{"compound": "BaMgF2Cl2", "space_group": "Cm", "method": "HSE06@PBE", "calculated largest gap near E_F [eV]": 6.621, "calculated electronic gap between occupied and empty levels [eV]": 6.621}
{"compound": "TiNbO₄ (100) surface", "space_group": "Cmmm", "system": "t_film = 6.6 Å", "method": "PBEsol", "E_surf [J/m2]": 0.64}
{"compound": "WMoSe₂Te₂", "space_group": "P6̄m2", "system": "point defect Liᵢ×, cell size N_atoms = 24", "method": "HSE06", "remark": "doubtful: the step to a band edge, which was taken from another method's bands, may not hold here", "calculated largest gap near E_F [eV]": 0.878, "calculated electronic gap between occupied and empty levels [eV]": 0.000}
{"compound": "YAl₃N₄ (112̄0) surface", "space_group": "P3m1", "system": "t_film = 8.2 Å", "method": "PBE", "E_surf [J/m2]": 1.09}
{"compound": "GeSi₂N₄", "space_group": "P2₁/m", "system": "point defect Ge_Si× (site 1 of 2), cell size N_atoms = 28", "method": "PBE", "mean outward relaxation of the nearest neighbours around the defect [Å]": 0.079, "largest host-atom relaxation distance [Å]": 0.085}
{"compound": "TiSi₃O₈", "space_group": "C222", "method": "PBEsol", "remark": "doubtful", "direction-averaged hole mass m_h (harmonic mean) [mₑ]": 2.323}
{"compound": "B20 RuSi (001) surface", "system": "t_film = 9.5 Å", "method": "rSCAN", "work function [eV]": 4.70}
{"compound": "Ca3Ag3AsP2", "space_group": "P-62m", "method": "PET-MAD-S 1.6 (machine-learned potential)", "E_f [eV atom⁻¹]": -0.89}
{"compound": "W₃Ni (111) surface", "space_group": "Pm3̄m", "system": "t_film = 4.5 Å", "method": "PBE", "calculated electronic band gap [eV]": 0.00}
{"compound": "RbFeTe₂", "space_group": "C2/c", "system": "point defect Vac_Rb×, cell size N_atoms = 32", "method": "PBE", "remark": "doubtful", "M_tot per cell [μ_B]": 0.012, "maximum site-projected spin moment [μ_B]": 2.874}
{"compound": "Hf3ZrSe8", "system": "sheet", "method": "PBEsol", "direction-averaged hole mass m_h (harmonic mean) [mₑ]": 0.171}
{"compound": "BiSbS₃", "space_group": "P2₁/m", "system": "2D slab, 2-layer stack", "method": "LDA (VWN)", "effective mass of electrons [mₑ]": 0.15}
{"compound": "NbWCN", "space_group": "Cm", "system": "(010) surface, 8.7 Å film", "method": "PBE", "calculated electronic band gap [eV]": 0.00}
{"compound": "HfSnO₄ (100) surface", "space_group": "Cmmm", "system": "t_film = 13.7 Å", "method": "SevenNet-0+D3(BJ) (machine-learned potential)", "E_surf [J/m2]": 1.16}
{"compound": "Re₃MoSb₂S₄", "space_group": "Pm", "method": "PBE", "volumetric mass density [g/cm³]": 9.070, "mean nearest-neighbour (NN) spacing [Å]": 2.431, "a-axis lattice constant [Å]": 6.432, "lattice constant b [Å]": 3.157, "lattice constant c [Å]": 9.521, "conventional unit-cell parameter β [deg]": 103.6}
{"compound": "PdTiMoSe₆", "space_group": "Cm", "system": "2D slab, 1L", "method": "r2SCAN+rVV10", "remark": "doubtful", "work function [eV]": 5.39}
{"compound": "Bi2O2Se", "space_group": "I4/mmm", "method": "r2SCAN", "E_f [eV atom⁻¹]": -1.07, "expt.": "formation enthalpy = -437.7 kJ/mol (298 K, temperature dependence of measured decomposition pressure)"}
{"compound": "VCoSi (110) surface", "space_group": "F4̄3m", "system": "t_film = 5.7 Å", "method": "PBE", "mean nearest-neighbour (NN) spacing [Å]": 2.277, "film thickness (nucleus to nucleus) [Å]": 3.747, "minimum interatomic distance [Å]": 2.256}
{"compound": "SnGeSi₆", "space_group": "Cm", "method": "r2SCAN", "mean atomic volume [Å3/atom]": 22.0}
{"compound": "V₂Si₃C₅", "space_group": "P3m1", "system": "point defect C_Si× (site 3 of 3), cell size N_atoms = 40", "method": "LDA", "remark": "doubtful", "M_tot per cell [μ_B]": 0.000}
{"compound": "TiSnP2N6", "space_group": "Imm2", "method": "r2SCAN", "bulk elastic modulus [GPa]": 178}
{"compound": "HfTi2VO8", "space_group": "P2/m", "system": "neutral O interstitial, 24-atom cell", "method": "PBEsol", "largest host-atom relaxation distance [Å]": 0.808}
{"compound": "2H-CuScO2", "space_group": "P63/mmc", "system": "(11-20) surface, 6.4 Å film", "method": "PBEsol", "ionisation energy [eV]": 4.43}
{"compound": "NiFe (100) surface", "space_group": "P4/nmm", "system": "t_film = 3.7 Å", "method": "PBE", "N(E) within ~0.2 eV of E_F [states/eV per atom]": 1.236, "DOS spin polarization near E_F [%]": -72.49, "maximum site-projected spin moment [μ_B]": 2.872}
{"compound": "m-ZrO₂ (001) surface", "system": "t_film = 8.0 Å", "method": "PBEsol", "ionisation energy [eV]": 7.16}
{"compound": "InGa₄AlN₆", "space_group": "P3m1", "system": "point defect Fe_Ga (site 2 of 4), 8.33% Fe doping", "method": "PBEsol", "a-axis lattice constant [Å]": 3.224, "lattice constant c [Å]": 15.82, "average nearest-neighbor distance at the 4-coordinate dopant site [Å]": 1.971, "relative variation of the volume per atom [%]": 0.092}
{"compound": "Al₂CS", "space_group": "R3m", "method": "r2SCAN", "remark": "doubtful: it includes the strain energy of another functional's geometry", "E_f [eV atom⁻¹]": -0.62}
{"compound": "SrI₂", "space_group": "Pnma", "method": "PBE+D3", "calculated E_g (direct) [eV]": 3.813}
{"compound": "Si₂N₂O", "space_group": "Cmc2₁", "system": "point defect Vac_N×, supercell size: 30 atoms, reference: pure elements", "method": "r2SCAN+D4", "remark": "doubtful: it includes the strain energy of another functional's geometry", "defect formation energy [eV]": 6.24}
{"compound": "MnFeNi2Pt4", "space_group": "I4/mmm", "method": "LDA", "magnetic moment [μB per atom]": 1.13}
{"compound": "MgO", "system": "point defect Hᵢ×, 32-atom cell, O-rich growth conditions", "method": "AM05", "remark": "doubtful: it includes the strain energy of another functional's geometry", "defect formation energy [eV]": 3.84}
{"compound": "PdNiGeSi (010) surface", "space_group": "Pmn2₁", "system": "t_film = 11.4 Å", "method": "PET-OMat-S (machine-learned potential)", "E_surf [J/m2]": 1.19}